Compound; Symmetry; Case; experiment; Functional; Remark; Result
VO2; -; (100) film, about 11 Å thick, with Se for the outermost O; -; vdW-DF-cx; -; "electronic density of states near the Fermi level (within about 0.2 eV) 0.463 states/eV per atom; spin polarisation in the vicinity of the Fermi level 83.29 %; largest on-site spin moment 1.330 μB"
ZrSnSi2O8; Immm; -; -; SevenNet-l3i5 (machine-learned potential); -; V/N 10.4 Å^3/atom
Co; -; slab cut parallel to the (001) plane, approximately 9 Å thick, with Ru on the outermost Co sites; -; RPBE; -; "electronic density of states near the Fermi level (within about 0.2 eV) 1.388 states/eV per atom; spin polarisation in the vicinity of the Fermi level -33.11 %; largest on-site spin moment 1.727 μB"
NiAg2Cu2Al5; Cm; Zn substituting for Al (next to 4 Ag, 1 Cu and 1 Ni), 1 in 15; -; MACE-MPA-0 (machine-learned potential); -; energy of substitution 0.23 eV
InGaPAs; Cm; neutral native phosphorus interstitial (P_i), calculated in a cell of 36 atoms; -; r²SCAN; -; "net spin magnetic moment per cell 1 μB; largest on-site spin moment 0.171 μB"
TiMoN; I-4m2; -; -; PBE; -; V/N 12.1 Å^3/atom
(001)-oriented Ni3Sn2Sb2 surface; C2/m; 10.2 Å thick layer; -; vdW-DF-cx; -; electronic density of states near the Fermi level (within about 0.2 eV) 0.486 states/eV per atom
Hg3AsSe4I; P63mc; sheet, 2 layers; -; PBE+D3(BJ); -; energy of cleavage 0.41 J/m2
ScTeI; -; sheet; -; PBE; -; "computed maximum gap around the Fermi energy 1.400 eV; computed occupied-unoccupied gap 1.400 eV"
Li2VMoO4; P-1; -; -; r²SCAN; -; electronic density of states near the Fermi level (within about 0.4 eV) 0.397 states/eV per atom
YGa2; P6/mmm; (11-20) surface, 10.6 Å film; -; optB88-vdW; -; work function 4.22 eV
TaWS2Se2; P3m1; vanadium on the tantalum site, on 1 of 4 sublattice sites; -; PBE+D3(BJ); -; "cell length a 3.274 Å; lattice parameter c 12.35 Å; mean dopant-site bond length (CN = 6) 2.455 Å; relative change in volume per atom -1.191 %"
(010)-oriented WMo2 surface; Fmmm; 8.9 Å thick layer; -; PBEsol; -; surface energy σ 3.25 J/m2
alpha-SrSi2; -; bismuth on the silicon site (Bi_Si), on 1 of 16 sublattice sites; -; r²SCAN; doubtful: it includes the strain energy of another functional's geometry; energy of substitution 0.86 eV
TaP; P-6m2; -; -; PBEsol; -; V/N 15.5 Å^3/atom
CuAl3; C2/m; -; -; PBEsol; -; electronic density of states near the Fermi level (within about 0.2 eV) 0.348 states/eV per atom
W4Mo; Fmmm; (010) surface, 9.0 Å film; -; revPBE; -; work function 4.42 eV
(0001)-oriented alpha-Al2O3 surface; -; 6.6 Å thick layer; bulk Al2O3 (α (sapphire), R-3c): band gap = 8.8 eV; PBE; -; computed energy gap 4.87 eV
Si2Ge5C; P-42m; -; -; PBE; -; "electronic density of states near the Fermi level (within about 0.4 eV) 0.104 states/eV per atom; polycrystalline shear modulus in the Voigt-Reuss-Hill approximation 55.40 GPa; polycrystalline Young's modulus (Hill) 135.7 GPa; enthalpy of mixing ΔH_mix from the P-43m end members Si3Ge5 and Ge5C3 89.27 meV atom⁻¹; polycrystalline Poisson's ratio ν (Hill average) 0.224; empirically estimated Vickers hardness 8.366 GPa"
HfNbS4; P2/m; free-standing 2D crystal, 1-layer-thick film; -; PBE+D3(BJ); doubtful; electronic density of states near the Fermi level (within about 0.2 eV) 0.409 states/eV per atom
MgHgSe2; R3m; Te substituting for Se (next to 1 Hg and 3 Mg), 1 in 14; -; LDA; doubtful: it includes the strain energy of another functional's geometry; energy of substitution 0.65 eV
Cd5S3SeTe; R3m; -; -; PBE+D3(BJ); doubtful: it includes the strain energy of another functional's geometry; formation energy -0.59 eV atom⁻¹
(010)-oriented VW surface; Cmmm; 11.0 Å thick layer; -; PBEsol; -; surface energy σ 3.18 J/m2
SnSiO4; Pnc2; -; -; PBE+D3; doubtful: it includes the strain energy of another functional's geometry; enthalpy of mixing ΔH_mix from the Pbcn end members SnO2 and SiO2 105.7 meV atom⁻¹
(001)-oriented FeRu surface; Fd-3m; 5.5 Å thick layer; -; optB88-vdW; not the ground state; "electronic density of states near the Fermi level (within about 0.2 eV) 1.670 states/eV per atom; spin polarisation in the vicinity of the Fermi level 0.85 %; largest on-site spin moment 2.814 μB"
r-BN; -; free-standing 2D crystal, 4 ML; BN (cubic, F-43m): electron affinity = -0.3 eV; r²SCAN+rVV10; doubtful; conduction band minimum below the vacuum level 1.11 eV
WMoS4; Cm; -; -; PBE+D3(BJ); doubtful; conduction-band effective mass 0.71 m_0
tetragonal PbTiO3; -; -; volume = 12.67 Å³/atom (158 K, diffraction); PBEsol; -; V/N 12.6 Å^3/atom
Fe2RuCo3Ni6; Cm; -; -; WC; doubtful: it includes the strain energy of another functional's geometry; enthalpy of mixing ΔH_mix from the R3m end members FeCoNi2 and RuCoNi2 -3.589 meV atom⁻¹
Ni3Te2; P21/m; -; -; PBEsol; doubtful; formation energy -0.21 eV atom⁻¹
TaWN2; P-6; -; -; PBEsol; -; "D_calc 14.75 g/cm³; average nearest-neighbor distance 2.055 Å; cell length a 5.153 Å; lattice parameter c 5.769 Å; W–neighbour distance averaged over the 3 closest atoms 2.051 Å"
LuNi4Sn; F-43m; -; -; LAK; -; electronic density of states near the Fermi level (within about 0.4 eV) 0.854 states/eV per atom